DFT results

HfZrMo2O8 [Pmmm, orthorhombic]
functional: GGA-PBEsol
density: 7.948 g/cm³
mean distance to the nearest neighbour: 2.144 Å
lattice constant a: 3.521 Å
lattice constant b: 4.967 Å
lattice constant c: 7.043 Å
mean distance from the Mo site to its 4 nearest neighbours: 2.139 Å

Hf3SnSe8 [P-3m1, trigonal], under biaxial strain of +1.6% in the (0001) plane, other dimensions fixed
functional: PBE+D3(BJ)
density of states within about 0.4 eV of the Fermi level: 0.194 states/eV per atom
energy relative to the unstrained cell: 4.984 meV/atom
mean in-plane stress, positive in tension: 1.909 GPa

Sb2OSe2, ultrathin sheet
functional: optB88-vdW
theoretical band gap: 0.0 eV

L12 PdFe3
functional: GGA-PBEsol
density of states within about 0.2 eV of the Fermi level: 1.066 states/eV per atom
spin polarisation near the Fermi level: -72.70 %
largest spin moment on one atom: 2.728 μB

HfAgGa2 [P4/mmm, tetragonal], under biaxial strain of +3% in the (001) plane, other dimensions fixed
functional: r²SCAN
mean distance to the nearest neighbour: 2.910 Å
shortest distance from Hf to its first shell of neighbours: 2.910 Å
longest distance from Hf to its first shell of neighbours: 3.041 Å

TiNbAl2 [Cmmm]
functional: MACE-MPA-0 (machine-learned potential)
shear modulus (Hill average): 61.01 GPa
Young's modulus (Hill average): 161.5 GPa
Poisson's ratio (Hill average): 0.324
longitudinal speed of sound in a polycrystal: 6.907 km/s
transverse speed of sound in a polycrystal: 3.526 km/s
elastic Debye temperature: 462.2 K

B2Te5 [I4/m, tetragonal]
functional: GGA-PBE
remark: doubtful
static permittivity: 22

PdTe2 [P-3m1, trigonal], [1-100]–[0001] shear strain: +3.38%
functional: PET-OMAD-S (machine-learned potential)
energy relative to the unstrained cell: 2.545 meV/atom
shear stress: 0.992 GPa

CaSrTi2O6 [P4/mmm], at 3 GPa
functional: GGA-PBE
remark: doubtful
hole mass (harmonic mean over directions): 1.160 m_e

ScCuS2 [P3m1, trigonal], -2.4% uniaxial deformation along [0001], cell otherwise fixed
functional: GGA-PBEsol
static permittivity: 19

SnSi2Ge3 [P3m1, trigonal], pressure: 2 GPa
functional: GGA-PBE
density of states within about 0.2 eV of the Fermi level: 0.049 states/eV per atom

WVO4 [Cmmm, orthorhombic]
functional: GGA-PBE
remark: not the ground state; doubtful: it includes the strain energy of another functional's geometry
energy of formation: -2.2 eV/atom

CdZn4Se5 [I-4m2, tetragonal]
functional: PBE+D3(BJ)
theoretical smallest direct gap: 0.896 eV
experiment: Cd0.2Zn0.8Se (alloy, zincblende, F-43m): band gap 2.37 eV (film, 300 K, spectroscopic ellipsometry)

SnSiO4 [Cmmm, orthorhombic], using the GeSiO4 cell parameters
functional: HSE
theoretical smallest direct gap: 5.984 eV

InAlAsSb [R3m, rhombohedral], -2.4% biaxial strain parallel to (0001)
functional: PBE0
theoretical smallest direct gap: 1.195 eV

ScCdSi [P-6m2, hexagonal]
functional: LDA
volume: 18 Å³/atom

Sb2Te3, ultrathin sheet, -0.8% uniaxial strain along the shortest lattice vector
functional: LDA
remark: without LO-TO splitting
top optical phonon: 185 cm-1

Co6Pd [P-3m1, trigonal]
functional: WC
density of states within about 0.4 eV of the Fermi level: 0.937 states/eV per atom
spin polarisation near the Fermi level: -52.65 %
largest spin moment on one atom: 1.724 μB

AlGaP2 [Pmm2, orthorhombic]
functional: rSCAN
remark: doubtful: it includes the strain energy of another functional's geometry
energy relative to the P-4m2 order with 22% unlike pairs: 1.033 meV/atom

TiZr2TaSi4 [Pmm2, orthorhombic]
functional: GGA-PBEsol
lattice constant a: 3.716 Å
lattice constant b: 7.623 Å
lattice constant c: 4.583 Å
density: 6.697 g/cm³
mean distance to the nearest neighbour: 2.660 Å

GeSe, ultrathin sheet, biaxially strained in plane by +1%
functional: GGA-PBEsol
remark: without LO-TO splitting
top optical phonon: 241 cm-1

RuCoNi2Ge4 [Pm, monoclinic]
functional: optB86b-vdW
remark: doubtful: it includes the strain energy of another functional's geometry
energy of formation: -0.3 eV/atom

SnC [F-43m, cubic], using the TiC cell parameters
functional: PET-OMat-S (machine-learned potential)
longitudinal speed of sound in a polycrystal: 7.176 km/s
transverse speed of sound in a polycrystal: 3.385 km/s
elastic Debye temperature: 478.9 K

HfSiO4 [P2_1, monoclinic], under biaxial strain of -3% in the (001) plane, other dimensions fixed
functional: GGA-PBEsol
remark: doubtful
hole mass (harmonic mean over directions): 4.009 m_e

V2Se3Te [Pmn21]
functional: PBE+D3(BJ)
energy of formation: -0.6 eV/atom

SiGe [P3m1], +2.25% shear strain between [1-100] and [0001]
functional: rSCAN
remark: doubtful: the k-points may have missed a band edge, or a crossing of bands
theoretical band gap: 0.5 eV
experiment: Si0.5Ge0.5 (alloy, amorphous): optical gap 1.45 eV (film, hydrogenated a-Si,Ge:H, about 50 at.% Ge, glow discharge, Tauc plot)

MoTi2Al6 [C222, orthorhombic]
functional: PET-OMat-S (machine-learned potential)
remark: without LO-TO splitting
top optical phonon: 344 cm-1

AlB3As4 [Pmm2, orthorhombic]
functional: r²SCAN+D3(BJ)
density: 3.692 g/cm³
mean distance to the nearest neighbour: 2.003 Å
lattice constant a: 3.505 Å
lattice constant b: 7.396 Å
lattice constant c: 6.230 Å
mean distance from the As site to its first shell of neighbours: 2.006 Å

Sn4S5Te3 [Cm]
functional: PET-OMat-S (machine-learned potential)
bulk modulus: 33 GPa

ThGd [Pm-3m, cubic]
functional: PBEsol+U
remark: not the ground state
density of states within about 0.2 eV of the Fermi level: 1.754 states/eV per atom
mean Fermi velocity: 3.468 10⁵ m/s
spin polarisation near the Fermi level: -7.43 %
largest spin moment on one atom: 6.992 μB

AlAs [F-43m, cubic], using the AlP cell parameters
functional: PBE+D3
mean electronic relative permittivity: 8.969
long-wavelength refractive index (mean over directions): 2.995
birefringence (extraordinary less ordinary index): 0.000
experiment: unstrained AlAs (F-43m): electronic permittivity 8.16 (300 K), refractive index 3.18 (at the band-gap energy)

CrAlBr6, ultrathin sheet, using the CrFeBr6 cell parameters
functional: LDA
ionization energy: 6.7 eV